Computed values

[r²SCAN] K2NiF4-type distrontium ruthenate: K0 = 147 GPa
[r²SCAN] monoclinic ferric arsenate: G = 40 GPa, elastic modulus = 104 GPa
[linear response in r2SCAN] Zr₃GeN (Cmcm): electron-phonon coupling parameter λel-ph = 0.37
[r2SCAN+rVV10] Ba₅Sb₂O₂ (Cc), (101̄)-oriented surface (remark: perhaps lowered by a distortion): specific surface energy = 0.6 J/m2
[r2SCAN, from the Fermi surface] ordered Hf₀.₅Zr₀.₅Mo (Fm3̄m): mean plasma frequency = 7.90 eV
[r2SCAN+rVV10] BaAuBi (P-6m2): atomic volume = 33 Å³/atom; vs observed: BaAuBi (P63/mmc): volume 31.84 Å³/atom (diffraction)
[Boltzmann equation in r2SCAN+rVV10] PbLu₂Te₄ (P2/m): relative coherence contribution to the lattice thermal conductivity at 300 K (BTE, r2SCAN) = 6.68 %, κph anisotropy ratio (max/min, 300 K, r2SCAN-BTE) = 1.73, lowest directional κL at 300 K (r2SCAN, phonon BTE) = 1.10 W/(m·K), ⟨Γ/ω⟩ (phonon BTE, r2SCAN, 300 K) = 2.38 %, orientation-averaged phonon thermal conductivity at 300 K from r²SCAN Boltzmann transport calculations = 1.52 W/(m·K)
[r²SCAN] Ti₆Sn₂C (Fm3̄m): formation energy = -0.5 eV atom⁻¹
[Boltzmann equation in the hybrid HSE06] Sr4HfO6 (R-3c): wave-like tunneling fraction of κL at 300 K from the Boltzmann transport equation with HSE06 = 17.83 %, κL anisotropy (max/min) at 300 K from the HSE06 phonon BTE = 1.52, lattice thermal conductivity along the least conductive direction at 300 K (BTE, HSE06) = 2.23 W/(m·K), HSE06 mean relative line width of the phonon modes at 300 K from the Peierls-Boltzmann equation = 3.16 %, average lattice thermal conductivity at 300 K (HSE06) = 2.61 W/(m·K)
[r2SCAN+D4] Ac₄Ir₂I (R3̄m): K0 = 35 GPa
[r²SCAN] Fe₃B₄ (Immm): atomic volume = 8 Å³/atom
[r2SCAN+rVV10] ZnSnSb2 (I-42d): lattice thermal conductivity along the most conductive direction at 300 K (BTE, r2SCAN) = 12.60 W/(m·K), isotope effect P = κ_pure/κ_nat − 1 on the lattice thermal conductivity at 300 K in vdW-corrected r2SCAN = 2.19 %
[r2SCAN, for the best-conducting or the mean polarisation] BiMn₂O₆ (P3̄1m): photon energy at which the interband ε2 reaches 1 for the best-conducting or the mean polarization = 0.37 eV
[r²SCAN] Ca3YZn4 (Amm2): αV/3 at 300 K (r2SCAN, full QHA) = 19.6 ppm/°C, absolute ratio of negative- to positive-Grüneisen mode contributions to thermal expansion at 300 K, calculated with r²SCAN = 4 %, Young's modulus × (r2SCAN average linear CTE at 300 K)² = 12.0 J/(m³ K²)
[r²SCAN] russellite BWO: largest e33 over all crystal orientations = 4.29 C m⁻², maximum longitudinal piezoelectric strain coefficient = 47.0 pC/N, maximum piezoelectric voltage constant g33 = 88.4 mV m/N, maximum shear-mode piezoelectric charge coefficient = 83.6 pC/N, dh = 46.2 pC/N, largest squared coupling factor of the longitudinal thickness mode = 36.4 %
[r²SCAN] Gd2ZrO5 (Cmcm): formation energy = -3.7 eV atom⁻¹
[r²SCAN] Sc₂NiAs (Amm2): formation energy = -1.0 eV atom⁻¹
[r²SCAN] Dy₄CoCu₃ (Pmm2): K0 = 71 GPa
[r²SCAN] Y₂RhSi (Amm2): D_calc = 5.85 g cm⁻³, decomposition energy (negative if stable) = 31 meV atom⁻¹, atomization energy per atom = 5.48 eV atom⁻¹, DOS(EF) = 0.59 per eV per atom
[r²SCAN] Hf4GaSi (P4/mcc), (111) surface: specific surface energy = 2.2 J/m2
[r²SCAN] B1 zinc(II) oxide: magnetic moment per atom = 0.0 Bohr magnetons per atom; vs observed: ZnO (P63mc): saturation moment per atom 0.0045 μB (298 K, defect-induced, 480 nm sputtered oxygen-tuned film; thicker films diamagnetic, SQUID magnetometry)
[r²SCAN] TiAsTe (Immm), (011)-oriented surface: workfunction = 5.0 eV
[Boltzmann equation in r2SCAN] GaNbO₄ (gallium niobate) (C2/m): relative coherence contribution to the lattice thermal conductivity at 300 K (BTE, r2SCAN) = 6.12 %, κph anisotropy ratio (max/min, 300 K, r2SCAN-BTE) = 1.51, lowest directional κL at 300 K (r2SCAN, phonon BTE) = 7.39 W/(m·K), ⟨Γ/ω⟩ (phonon BTE, r2SCAN, 300 K) = 2.39 %, orientation-averaged phonon thermal conductivity at 300 K from r²SCAN Boltzmann transport calculations = 8.82 W/(m·K), average lattice thermal conductivity at 300 K for a grain size of 20 nm (r2SCAN) = 3.57 W/(m·K)
[r²SCAN] CaTe (calcium telluride) (F4̄3m): calculated Eg (direct) = 3.53 eV